DFT results

Cs₂Eu₂AsSb (space group P4mm) / r²SCAN / net moment: 2.33 μB per atom
Pd5Si (space group C2/m) / PBEsol / density of states within about 0.2 eV of the Fermi level: 0.616 states/eV per atom
BaSrZr₂O₆ (space group Imm2), [100] axis strained uniaxially by -2% / rSCAN / volume: 14.2 Å³ per atom
HfTa₂N (space group P4/nmm) / HSE06 / calculated band gap: 0.00 eV
Ta₃W₂Ru₃ (space group Imm2) / r²SCAN / energy of formation: -0.02 eV per atom
K₂PbBr₄ (space group C2/m) / r²SCAN / volume: 36.1 Å³ per atom
HfPt2Se5Te (space group P3m1), +1.5% biaxial strain in the (0001) plane / r²SCAN+rVV10 / calculated band gap: 0.00 eV
CdAsI (space group P2₁/m), biaxial ε∥ = +1.5%, (001) plane / rVV10 / density of states within about 0.2 eV of the Fermi level: 0.209 states/eV per atom / energy relative to the unstrained cell: 1.794 meV/atom / mean in-plane stress, positive in tension: 0.546 GPa
CaYCu₂Ga₄ (space group Amm2) / PBEsol / volume: 17.3 Å³ per atom
Pd₂Pt₃Ni₂ (space group I4mm), constrained to the Co₂Pt₃Ni₂ lattice / HSE06 / net moment: 0.53 μB per atom
Ir2SnPb7 (space group Cm), +0.5% biaxial strain in the (001) plane / PET-OMat-S (machine-learned potential) / energy relative to the unstrained cell: 0.401 meV/atom / mean in-plane stress, positive in tension: 0.449 GPa
Pt₂Al (space group P6₃/mmc) / r²SCAN+SOC / energy of formation: -0.80 eV per atom [measured: Pt2Al (Pmma): formation enthalpy = -264 kJ/mol (quoted from the de Boer 1988 and Pretorius 1991 compilations)]
Co2AgCu3Al2 (space group R3m) / SevenNet-l3i5 (machine-learned potential) / elastic constant C44: 21.59 GPa / Poisson's ratio (Hill average): 0.401 / longitudinal speed of sound in a polycrystal: 4.530 km/s / transverse speed of sound in a polycrystal: 1.843 km/s / elastic Debye temperature: 266.6 K
HfZrTiO₆ (space group P3m1) / MACE-MPA-0 (machine-learned potential) / lowest optical phonon at the zone centre (negative if imaginary): -90.14 cm⁻¹
MgAlSc₈Cd₂Zn₄ (space group P2/m) / r²SCAN / mean distance from the Al site to its 8 nearest neighbours: 2.927 Å
hexagonal diamond silicon (space group P6₃/mmc), biaxial ε∥ = -1.2%, (112̄0) plane / mBJ / calculated smallest direct gap: 1.598 eV [measured: unstrained Si (phase not stated): smallest direct gap = 3.4 eV (4.2 K, at the Γ point)]
SiF₄ (silicon tetrafluoride) (space group C2/c), constrained to the GeF₄ lattice / r²SCAN / mean electron mass: 0.63 electron masses
SrPdNiGa5 (space group Imm2) / PET-OMat-S (machine-learned potential) / bulk modulus: 69 GPa
RhCu₆ (space group Fmmm) / r²SCAN / volume: 12.0 Å³ per atom
C15 NbCr₂ (space group Fd3̄m), at p = 4.5 GPa / SCAN / density of states within about 0.2 eV of the Fermi level: 1.036 states/eV per atom
ordered Ga₀.₂₅Sc₀.₇₅N (space group Imm2) / HSE06 / volume: 12.8 Å³ per atom
Ga5P3As2 (space group C2) / HSE06 / calculated smallest direct gap: 2.148 eV [measured: GaP0.6As0.4 (alloy, F-43m): smallest direct gap = 2.16 eV (polycrystal, 1e+17 carriers per cm³, 300 K, electroreflectance)]
Ru₆Cd₅P (space group Immm), at p = 5 GPa / PBEsol / net moment: 0.00 μB per atom
Co₉ZnGa₂ (space group P4/mmm), biaxial ε∥ = -4.5%, (001) plane / PBEsol / lattice constant a: 3.376 Å / lattice constant c: 11.31 Å / density: 9.470 g/cm³ / mean distance to the nearest neighbour: 2.387 Å / shortest distance from Ga to its first shell of neighbours: 2.387 Å / longest distance from Ga to its first shell of neighbours: 2.539 Å
MnSn₂ (manganese distannide) (space group I4/mcm), [001] axis strained uniaxially by +1.6% / PBEsol+DMFT / largest lasting moment of a d shell in the paramagnet: 2.231 μB / largest instantaneous moment of a d shell: 2.788 μB
C₈H₈OSe₂ (space group P1̄), at p = 2 GPa / BEEF-vdW (remark: doubtful) / mean electron mass: 4.47 electron masses
NbO (niobium monoxide) (space group Pm3̄m), uniaxially strained by +1.5% along [111], zero transverse strain / PET-OMAD-S (machine-learned potential) / energy relative to the unstrained cell: 2.862 meV/atom / uniaxial stress, positive in tension: 5.002 GPa
SbSO (space group I4/mmm), at p = 4 GPa / r²SCAN / lattice constant a: 3.777 Å / lattice constant c: 13.97 Å / density: 5.661 g/cm³ / mean distance to the nearest neighbour: 2.180 Å / shortest distance from Sb to its first shell of neighbours: 2.254 Å / longest distance from Sb to its first shell of neighbours: 2.254 Å
Ca2BiSbO6 (space group R-3) / B3PW91 / onset of strong absorption (10 per μm): 4.609 eV / reflectance at 589 nm: 12.19 % / refractive index at 589 nm: 2.073 / extinction coefficient at 589 nm: 0.000 / refractive index at 193 nm: 2.591 / extinction coefficient at 193 nm: 1.184
TaNbN2 (space group Imm2), -1% biaxial strain in the (001) plane / PBEsol (remark: doubtful) / static permittivity: 24.1
C40 NbSi2 (space group P6422) / r²SCAN+rVV10 / density of states within about 0.2 eV of the Fermi level: 0.351 states/eV per atom
V₅Ru₄Pt (space group P4/mmm) / r²SCAN / reflectance at 589 nm: 56.83 % / refractive index at 589 nm: 3.661 / extinction coefficient at 589 nm: 3.492 / refractive index at 193 nm: 0.923 / extinction coefficient at 193 nm: 2.710